First-principles data

| Crystal | Symmetry | Case | observed | Method | Calculated band gap [eV] |
|---|---|---|---|---|---|
| InGa2AlSe4 | P3m1 | +2% biaxial strain in the (0001) plane | - | HSE06@PBE | 1.11 |
| Ti2PbSrO6 | #107 | uniaxial strain ∥ [001]: -2.25% | Pb0.5Sr0.5TiO3 (alloy): optical gap = 3.55 eV (film) | HSE03 | 2.93 |
| SnZnSeTe | Pm | - | - | HSE06 hybrid DFT | 0.16 |
| tetragonal TiBaO3 | #99 | - | band gap = 3.3 eV (n-type) | r2SCAN meta-GGA | 2.18 |
| ScBN2 | #12 | - | - | GGA-PBE | 0.00 |
| ordered WTaS0.5Se3.5 | #156 | - | - | PBE+D3(BJ) | 0.00 |
| Cd2AsI | #156 | - | - | HSE06 hybrid DFT | 0.53 |
| Co2OS | #166 | FM spin arrangement | - | r2SCAN meta-GGA | 0.00 |
| NiGe | Pnma | on the lattice of PtGe | - | LAK | 0.00 |
| InScSi2O7 | #5 | uniaxial strain ∥ [010]: +3% | - | HSEsol | 4.99 |
| ordered Ge0.25Si0.75O2 | #10 | - | - | DFT-LDA | 3.64 |
| GaAl2P3 | P3m1 | on the lattice of GaAl2As3 | - | GW (G₀W₀@PBE) | 2.13 |
| AsSb | #123 | - | AsSb (R3m): band gap = 0 eV (metallic, no gap) | GGA-PBE | 0.00 |
| SnSSe | - | sheet | - | DFT-LDA | 0.82 |
| LaAlTa2O8 | C2 | - | - | HSE06@PBE | 5.15 |
| ordered Be5Zn0.5Cd0.5O6 | #1 | +1% (010) biaxial strain | - | HSE06@PBE | 4.92 |
| Cu7AgO4 | #10 | - | - | r2SCAN+rVV10 | 0.72 |
| CdIn2 | #139 | - | - | PBE+D4 | 0.00 |
| AlScYN3 | #12 | under 3 GPa | - | DFT-LDA | 0.26 |
| Cu2MgO3 | #99 | under 12 GPa | Cu2MgO3 (Pmmn) at ambient pressure: band gap = 1.0 eV | rev-vdW-DF2 | 0.00 |
| NaLiS2 | P63/mmc | +2.25% biaxial strain in the (0001) plane | - | HSE06 hybrid DFT | 2.17 |
| CuAu-ordered GaP0.5As0.5 | - | - | GaP0.5As0.5 (alloy, F-43m): band gap = 2.0 eV (300 K) | DFT-LDA | 1.07 |
| ordered AgTa0.5Nb0.5O3 | #146 | - | - | PBE0 | 4.12 |
| AlYO3 | #167 | +1.5% (0001) biaxial strain | - | GGA-PBE | 4.94 |